Computed values

K<sub>2</sub>O<sub>6</sub>ICl in Pm by MACE-MPA-0 (machine-learned potential) -> θ<sub>D</sub> from elastic constants 207.1 K
Mo2WPt6Ni3 in Cmmm by EAM (force field) -> θ<sub>D</sub> from elastic constants 214.3 K
In<sub>3</sub>Ga<sub>2</sub>PSb<sub>4</sub> in R3m by PBEsol -> θ<sub>D</sub> from elastic constants 215.6 K
Ca<sub>3</sub>SeC<sub>3</sub> in P-6m2 by PBEsol -> θ<sub>D</sub> from elastic constants 402.3 K
SnGeSi<sub>4</sub> in I-4m2 by PBEsol -> θ<sub>D</sub> from elastic constants 428.1 K
Ag<sub>4</sub>Zn<sub>4</sub>In<sub>3</sub>Ga in P3m1 by PET-MAD-S 1.6 (machine-learned potential) -> θ<sub>D</sub> from elastic constants 135.3 K
Rh3Cu7 in C2/m by PBEsol -> θ<sub>D</sub> from elastic constants 352.4 K
NP-LaPdSn by PBEsol -> θ<sub>D</sub> from elastic constants 215.6 K
Ca<sub>2</sub>IrO<sub>4</sub> in Cmmm by PBEsol -> θ<sub>D</sub> from elastic constants 433.4 K
HfTaNbWSi2 in Cm by PET-OMAD-S (machine-learned potential) -> θ<sub>D</sub> from elastic constants 351.8 K
BaSrTiSnO<sub>6</sub> in F-43m by PBEsol -> θ<sub>D</sub> from elastic constants 566.4 K
K2TlBr3 in Immm by PBEsol -> θ<sub>D</sub> from elastic constants 139.7 K
SrMgIn<sub>3</sub> in F222 by PBEsol -> θ<sub>D</sub> from elastic constants 239.4 K
Pd<sub>4</sub>Au<sub>3</sub>Sn<sub>2</sub> in C2/m by PBEsol -> θ<sub>D</sub> from elastic constants 216.1 K
LaCuGa<sub>3</sub> in Fmm2 by PBEsol -> θ<sub>D</sub> from elastic constants 327.6 K [experimental value: LaCuGa3 (I4mm): Debye temperature = 328 K (powder, calorimetric, heat capacity)]
Fe2SiGe in P4/mmm by PBEsol -> θ<sub>D</sub> from elastic constants 480.0 K